Simulation summary

trigonal MgCeCo2P2 [P-3m1, no. 164] was studied in BEEF-vdW (remark: without LO-TO splitting), where its highest phonon wavenumber at q = 0 (without LO–TO splitting) equals 392 cm⁻¹. HgSc2Se2Te2 [C2] (-1.5% biaxial strain in the (001) plane) was studied in r²SCAN (remark: without LO-TO splitting), where its highest phonon wavenumber at q = 0 (without LO–TO splitting) equals 284 cm⁻¹. Within r2SCAN+D3(BJ), SiO2 [C2221] (remark: without LO-TO splitting) is found to have a highest phonon wavenumber at q = 0 (without LO–TO splitting) of 1262 cm⁻¹. Measurements on SiO2 (P42/mnm) find a highest zone-centre phonon of 966.2 cm⁻¹ (Raman). Within MACE-MPA-0 (machine-learned potential), tetragonal ZrVNi2Ge4 [P4mm, no. 99] (remark: without LO-TO splitting) is found to have a highest phonon wavenumber at q = 0 (without LO–TO splitting) of 254 cm⁻¹. Within PET-MAD-S 1.6+D3(BJ) (machine-learned potential), orthorhombic As2S3 [Pmn21, no. 31] (same cell size and shape as P2S3) (remark: without LO-TO splitting) is found to have a highest phonon wavenumber at q = 0 (without LO–TO splitting) of 391 cm⁻¹. Within r²SCAN, AgSn2 [Fm-3m] (remark: without LO-TO splitting) is found to have a highest phonon wavenumber at q = 0 (without LO–TO splitting) of 115 cm⁻¹. orthorhombic Al4PAs3 [Amm2, no. 38] was studied in GFN1-xTB (tight binding) (remark: without LO-TO splitting), where its highest phonon wavenumber at q = 0 (without LO–TO splitting) equals 392 cm⁻¹. tetragonal In2Al3P5 [I-4m2, no. 119] (at 1 GPa) was studied in GFN1-xTB (tight binding) (remark: without LO-TO splitting), where its highest phonon wavenumber at q = 0 (without LO–TO splitting) equals 393 cm⁻¹. Within vdW-DF-cx, rhombohedral Li4AuBr5 [R3m, no. 160] (remark: without LO-TO splitting) is found to have a highest phonon wavenumber at q = 0 (without LO–TO splitting) of 377 cm⁻¹. cubic Nb3CrC4 [Pm-3m, no. 221] ((001) plane strained biaxially by -1%) was studied in GGA-PBEsol (remark: without LO-TO splitting), where its highest phonon wavenumber at q = 0 (without LO–TO splitting) equals 658 cm⁻¹. monoclinic Lu4PAsBi2 [P2/m, no. 10] was studied in r²SCAN (remark: without LO-TO splitting), where its highest phonon wavenumber at q = 0 (without LO–TO splitting) equals 256 cm⁻¹. Within r²SCAN, tetragonal Cs2SeF4Cl2 [I4/m, no. 87] (remark: without LO-TO splitting) is found to have a highest phonon wavenumber at q = 0 (without LO–TO splitting) of 493 cm⁻¹.